Q: What does HSE06@PBE give for AgTaO<sub>3</sub> in Pm-3m (-3% biaxial strain in the (001) plane)?
A: The calculated E<sub>g</sub> is 3.42 eV.

Q: What does LDA give for cubic PbZrO<sub>3</sub> in Pm-3m?
A: The calculated E<sub>g</sub> is 2.24 eV.

In the lab, unstrained LiNbO3 (R3c) shows an optical gap of 3.68 eV (direct, stoichiometric composition).
Q: What does HSE06@PBE give for LiNbO<sub>3</sub> in C2/m (-0.8% uniaxial strain along [010])?
A: The calculated E<sub>g</sub> is 5.58 eV.

Q: What does LDA give for MgCd<sub>2</sub>S<sub>3</sub> in P6<sub>3</sub>mc (+1% biaxial strain in the (10-10) plane)?
A: The calculated E<sub>g</sub> is 1.29 eV.

In the lab, Bi2Se3 (quintuple-layer structure, R-3m) at ambient pressure shows a band gap of 0.3 eV (ARPES).
Task: estimate the PBE+D3 result for rhombohedral Bi<sub>2</sub>Se<sub>3</sub> (at 1.5 GPa) (remark: doubtful: the gap is so narrow that the bands may be crossed or inverted).
Answer: calculated E<sub>g</sub> 0.14 eV

Experimentally, unstrained SiC (4H, P63mc) has a band gap of 3.2 eV (scanning tunnelling spectroscopy).
Task: estimate the PBE+D3 result for 14H-SiC (+1.5% biaxial strain in the (10-10) plane).
Answer: calculated E<sub>g</sub> 1.62 eV

Task: estimate the HSE06@PBE result for Hf<sub>4</sub>SO<sub>7</sub> in P1 (-1% uniaxial strain along [010]).
Answer: calculated E<sub>g</sub> 4.77 eV

Q: What does PBE0 give for ScInGaN<sub>3</sub> in P3m1?
A: The calculated E<sub>g</sub> is 3.48 eV.

Task: estimate the LAK result for ordered In<sub>0.5</sub>Al<sub>0.5</sub>Sb in Pmn2<sub>1</sub> (-1.5% biaxial strain in the (100) plane).
Answer: calculated E<sub>g</sub> 1.01 eV

Experimentally, unstrained HfSiO4 (amorphous) has a band gap of 6.0 eV.
Q: What does HSE06@PBE give for HfSiO<sub>4</sub> in P2 (+1.5% shear strain between [001] and [010])?
A: The calculated E<sub>g</sub> is 6.48 eV.

Q: What does HSE03 give for KAgTe in P4/nmm (+1.5% uniaxial strain along [100], other dimensions held)?
A: The calculated E<sub>g</sub> is 1.39 eV.

Task: estimate the PBEsol result for HfZr<sub>2</sub>TaSi<sub>4</sub> in Pmmm.
Answer: calculated E<sub>g</sub> 0.00 eV

Task: estimate the HSE06 result for a two-dimensional (2D) nanosheet of Sb<sub>2</sub>SeTe<sub>2</sub> (+2.4% biaxial strain in its plane).
Answer: calculated E<sub>g</sub> 0.77 eV

Q: What does HSE06@PBE give for ordered Ge<sub>0.5</sub>Si<sub>0.5</sub>O<sub>2</sub> in C2 (+1.6% biaxial strain in the (001) plane, other dimensions held)?
A: The calculated E<sub>g</sub> is 6.43 eV.

Task: estimate the AM05 result for PtAgRhAl in Pmmm.
Answer: calculated E<sub>g</sub> 0.00 eV

Q: What does WC give for Rb<sub>2</sub>Sn<sub>2</sub>H<sub>5</sub>Br in P4/mmm (at 1 GPa)?
A: The calculated E<sub>g</sub> is 0.00 eV.

Q: What does PBE give for a two-dimensional (2D) nanosheet of Hg<sub>2</sub>MoO<sub>4</sub>?
A: The calculated E<sub>g</sub> is 2.33 eV.

Q: What does HSE06@PBE give for ordered WS<sub>1.5</sub>Se<sub>0.5</sub> in P-6m2 (P-6m2 order with 20% unlike pairs)?
A: The calculated E<sub>g</sub> is 0.99 eV.

Q: What does PBE give for ordered ScTa<sub>0.5</sub>Nb<sub>0.5</sub>Se<sub>3</sub> in R3 (+1% biaxial strain in the (0001) plane)?
A: The calculated E<sub>g</sub> is 0.00 eV.

When WS2 (layered hexagonal) is measured, the band gap is 1.35 eV (indirect, bulk).
Q: What does LDA give for WS<sub>2</sub> in Pa-3?
A: The calculated E<sub>g</sub> is 0.00 eV.

Task: estimate the PBEsol result for MgZn<sub>5</sub>S<sub>4</sub>Te<sub>2</sub> in P3m1 (remark: doubtful: the gap is so narrow that the bands may be crossed or inverted).
Answer: calculated E<sub>g</sub> 0.14 eV

Q: What does PBEsol give for a two-dimensional (2D) nanosheet of Sb<sub>2</sub>Se<sub>2</sub>Te (+4.5% biaxial strain in its plane)?
A: The calculated E<sub>g</sub> is 0.26 eV.

Q: What does LDA give for VIrS<sub>4</sub> in P2<sub>1</sub>/c (at 5 GPa)?
A: The calculated E<sub>g</sub> is 0.00 eV.

Task: estimate the HSE06@PBE result for a sheet of Sb2Te3 (-1% biaxial strain in its plane).
Answer: calculated E<sub>g</sub> 1.03 eV

Q: What does r²SCAN give for K2TiMoO6 in P4/mmm (pressure: 15 GPa)?
A: The calculated E<sub>g</sub> is 0.00 eV.

Q: What does HSE06@PBE give for ordered In<sub>0.4</sub>Al<sub>0.6</sub>P in Imm2 (-2% biaxial strain in the (100) plane)?
A: The calculated E<sub>g</sub> is 1.87 eV.

Q: What does HSE06@PBE give for GeSi<sub>2</sub>N<sub>4</sub> in Pm (+1.5% shear strain between [010] and [100])?
A: The calculated E<sub>g</sub> is 5.02 eV.

Q: What does HSE06 give for AlBNAs in P3m1?
A: The calculated E<sub>g</sub> is 0.00 eV.

Task: estimate the LDA result for Ti2NbVO8 in C2/m (at 3 GPa).
Answer: calculated E<sub>g</sub> 0.00 eV

Q: What does PBE give for a two-dimensional (2D) nanosheet of MnBiSbTe<sub>4</sub> (+3.6% biaxial strain in its plane)?
A: The calculated E<sub>g</sub> is 0.28 eV.

Experimentally, InS (orthorhombic, Pnnm) has a band gap of 1.9 eV.
Q: What does PBE+D3 give for InS in R3m?
A: The calculated E<sub>g</sub> is 0.66 eV.

Q: What does HSE06 give for Mg<sub>2</sub>Zn<sub>5</sub>O<sub>7</sub> in R3m?
A: The calculated E<sub>g</sub> is 2.70 eV.